DFT results

TaGe in #109 by DFT (r2SCAN) → formation energy -0.02 eV/atom
LaC₃O₆H₃ in #160 by TM → formation energy -1.52 eV/atom
Rh₂AgZn₃ in #65 by optB88-vdW (remark: doubtful: it includes the strain energy of another functional's geometry) → formation energy -0.29 eV/atom
W₂Pt₃ in #139 by PET-OMat-S (machine-learned potential) → formation energy -0.25 eV/atom
Al₂Ga₂N₂PAs in #42 by DFT (LDA) (remark: doubtful: it includes the strain energy of another functional's geometry) → formation energy -0.55 eV/atom
Rh3Cd2Sb in P-3m1 by vdW-DF-cx (remark: doubtful: it includes the strain energy of another functional's geometry) → formation energy -0.24 eV/atom
PdNiSn in P4/nmm by DFT (r2SCAN) → formation energy -0.29 eV/atom
SrLaSbS in #160 by hybrid DFT (HSE06) → formation energy -1.81 eV/atom
AuHg₂GaS₄ in #121 by MS1 → formation energy -0.21 eV/atom
In₂TiAlSb₂P₂ in #1 by r2SCAN+rVV10 (remark: doubtful: it includes the strain energy of another functional's geometry) → formation energy -0.27 eV/atom
PbZrF₆ in #225 by hybrid DFT (HSE06) → formation energy -3.40 eV/atom
SrScZn₂Ga₂ in #164 by DFT-PBEsol → formation energy -0.50 eV/atom
PdAu₃ in #25 by PET-OMat-S (machine-learned potential) → formation energy -0.07 eV/atom [lab value: PdAu3 (alloy, Fm-3m): formation enthalpy -32 kJ/mol (298 K, direct reaction calorimetry)]
MgCd2ZnSe4 in R3m by DFT-PBEsol → formation energy -0.74 eV/atom
Sr4ZnAu in P4/mmm by hybrid DFT (HSE06) → formation energy -0.20 eV/atom
TaVWRu in P4mm by DFT (r2SCAN) → formation energy -0.27 eV/atom